Calculated properties

We ran DFT (LDA) on SnP in Fm-3m (on the lattice of SnAs) and found that its bulk modulus B<sub>0</sub> is 52 GPa.
When SiGe in P3m1 (at 2 GPa) is calculated with GFN1-xTB (tight binding) (remark: without LO-TO splitting), the highest optical phonon frequency at Γ is 458 cm^-1. In experiments on Si0.5Ge0.5 (diamond-type random alloy, Fd-3m), the highest zone-centre phonon is 490 cm⁻¹ (film, 300 K, Raman scattering).
When WNb in Cmmm (at 12 GPa) is calculated with revPBE, the DOS near E<sub>F</sub> (about ±0.2 eV) is 0.603 states/eV per atom.
We ran r²SCAN+SOC on GaInAsSb in R3m and found that its c<sub>44</sub> is 27.01 GPa, its polycrystalline Poisson's ratio ν (Hill average) is 0.260, its H<sub>V</sub> (empirical estimate) is 4.716 GPa, its longitudinal sound speed in the polycrystalline material is 4.179 km/s, its transverse sound velocity v<sub>t</sub> of the polycrystalline aggregate is 2.379 km/s and its Debye temperature from elastic constants is 257.2 K.
We ran r²SCAN0 on CsLiNb2O6 in P4/mmm and found that its computed minimum direct band gap is 3.646 eV.
We ran DFT-PBE on VLi<sub>8</sub>O<sub>6</sub> in R-3 (+1% (0001) biaxial strain) and found that its lattice parameter a is 5.421 Å, its unit-cell parameter c is 14.88 Å, its crystal density is 2.664 g/cm3, its avg. NN distance r<sub>NN</sub> is 1.939 Å, its shortest Li–neighbor distance in the first coordination shell is 1.903 Å and its distance from lithium to the furthest atom in its first coordination sphere is 2.501 Å.
When cubic SrRuO3 in Pm-3m (at 12 GPa) is calculated with PET-OMat-S (machine-learned potential) (remark: not the ground state), the atomic volume is 12 Å3/atom. In experiments on SrRuO3 (Pnma) at ambient pressure, the volume is 12.08 Å³/atom (diffraction).
When Si<sub>2</sub>CGe in P-4m2 (-3% strain applied along the [100] axis) is calculated with DFT-PBEsol, the DOS near E<sub>F</sub> (about ±0.2 eV) is 0.173 states/eV per atom and the average electron speed at the Fermi level is 7.358 10⁵ m/s.
When Co<sub>3</sub>Ru<sub>3</sub>Ta<sub>2</sub> in Pmmm is calculated with DFT-PBE, the computed E<sub>gap</sub> is 0.0 eV.
We ran DFT-PBEsol on PbSi<sub>7</sub>C<sub>4</sub>Ge<sub>4</sub> in P3m1 (at 2.5 GPa) and found that its lattice parameter a is 3.230 Å, its unit-cell parameter c is 26.68 Å, its crystal density is 5.116 g/cm3, its avg. NN distance r<sub>NN</sub> is 2.084 Å, its shortest Pb–neighbor distance in the first coordination shell is 2.966 Å and its distance from lead to the furthest atom in its first coordination sphere is 3.230 Å.
When ZrCs<sub>2</sub>BrI<sub>5</sub> in I4mm is calculated with PET-OMAD-S (machine-learned potential), the atomic volume is 41 Å3/atom.
We ran PET-OMAD-S (machine-learned potential) on Na$_2$CaSnO$_4$ in No. 12 and found that its atomic volume is 13 Å3/atom.
We ran DFT (LDA) on Re<sub>3</sub>Al in Fm-3m and found that its ΔH<sub>f</sub> is 0.0 eV/atom.
We ran PET-OMat-S (machine-learned potential) on Ru<sub>3</sub>TiO<sub>8</sub> in Immm (-0.8% (001) biaxial strain) and found that its strain energy is 2.386 meV per atom and its average of the two in-plane principal stresses (tension taken as positive) is -4.567 GPa.
We ran DFT-PBEsol on RuNiSi2 in P21 (-1% biaxial strain in the (001) plane) and found that its strain energy is 2.992 meV per atom and its average of the two in-plane principal stresses (tension taken as positive) is -3.941 GPa.
When NbLaPb<sub>2</sub>O<sub>6</sub> in C2/m is calculated with AM05, the atomic volume is 16 Å3/atom.